Calculated properties

La2Cu2GeGa [P-6m2] by DFT-PBEsol (remark: without LO-TO splitting) -> highest optical phonon frequency at Γ 210 cm-1
Ga3BAsSb2P [Pm] by DFT (LDA) (remark: without LO-TO splitting) -> highest optical phonon frequency at Γ 648 cm-1
GeSiC2 [R3m], at 5 GPa by DFT-r2SCAN (remark: without LO-TO splitting) -> highest optical phonon frequency at Γ 929 cm-1
InGa2AsSb2 [P3m1], -4.5% (10-10) biaxial strain, out-of-plane dimension fixed by DFT-HSE06 (remark: without LO-TO splitting) -> highest optical phonon frequency at Γ 248 cm-1
CoPtAl5 [Cm] by DFT-PBEsol (remark: without LO-TO splitting) -> highest optical phonon frequency at Γ 409 cm-1
SrMgZn2 [R-3m] by DFT-HSE06 (remark: without LO-TO splitting) -> highest optical phonon frequency at Γ 270 cm-1
In2GaAsBi2 [Imm2] by PET-MAD-S 1.6 (machine-learned potential) (remark: without LO-TO splitting) -> highest optical phonon frequency at Γ 212 cm-1
Te [P3_121] by vdW-DF3-opt1 (remark: doubtful: it relaxed to a cell whose proportions differ from the given one's by over 8%; without LO-TO splitting) -> highest optical phonon frequency at Γ 125 cm-1; vs observed: highest zone-centre phonon = 141.2 cm⁻¹ (powder, Raman)
BaCu2SiSe2Te2 [C2] by DFT-HSE06 (remark: without LO-TO splitting) -> highest optical phonon frequency at Γ 413 cm-1
As4Se3Te3 [Cm], ε_biax = -1% in the (100) plane by rVV10 (remark: without LO-TO splitting) -> highest optical phonon frequency at Γ 215 cm-1
Cu2AlBS4 [I-4], +1.6% (001) biaxial strain, out-of-plane dimension fixed by SevenNet-0 (machine-learned potential) (remark: without LO-TO splitting) -> highest optical phonon frequency at Γ 537 cm-1
δ′-Ti2N [I41/amd], +2% biaxial strain in the (001) plane by HSE12s (remark: without LO-TO splitting) -> highest optical phonon frequency at Γ 669 cm-1